| Crystal | Space group | Case | Method | Remark | net magnetic moment μ [μB per atom] | measured |
|---|---|---|---|---|---|---|
| Co$_{2}$ZrWO$_{8}$ | Amm2 | - | DFT (PBEsol) | not the ground state | 0.7 | - |
| Cd$_{2}$NiWO$_{6}$ | R$\bar{3}$ | - | PBE+U | - | 0.0 | - |
| Fe3Co2Ni7 | Amm2 | +2% uniaxial strain along [001] | DFT (LDA) | - | 1.3 | - |
| α-FePO$_{4}$ | - | - | DFT (PBE) | not the ground state | 0.8 | - |
| Ni$_{3}$Fe | Pmmn | under biaxial strain of +1% in the (001) plane | WC | - | 1.2 | unstrained Ni3Fe (Pm-3m): saturation moment per atom = 1.183 μB (magnetic induction) |
| CeLaTe6 | - | sheet | DFT (PBEsol) | - | 0.1 | - |
| Sr2Co2VF12 | P-1 | - | DFT (r2SCAN) | - | 0.3 | - |
| NaY$_{2}$FeO$_{6}$ | R$\bar{3}$ | - | WC+U | - | 0.3 | - |
| Mn3FePd3Ni | Imm2 | +3% uniaxial strain along [100] | DFT (PBEsol) | not the ground state | 2.0 | - |
| SrVSn$_{2}$Si$_{2}$ | Amm2 | - | DFT (PBEsol) | - | 0.4 | - |
| LiNi$_{2}$Cu$_{3}$F$_{12}$ | Cmmm | - | DFT (r2SCAN) | - | 0.1 | - |
| Sr$_{2}$ZrVO$_{6}$ | P4/mmm | under biaxial strain of +1.5% in the (001) plane | DFT (PBEsol) | - | 0.1 | - |
| ScTaFeCo | P4mm | - | DFT (r2SCAN) | - | 0.3 | - |
| Li$_{7}$Mn$_{4}$IrO$_{12}$ | C2 | - | rSCAN | - | 0.6 | - |
| Ni | Im$\bar{3}$m | - | DFT (PBEsol) | - | 0.6 | Ni (bcc, Im-3m): saturation moment per atom = 0.52 μB (film, grown on GaAs(100), thickness up to 3.5 nm) |
| H2MnFeO4 | Pmc21 | at 6 GPa | WC | - | 0.1 | - |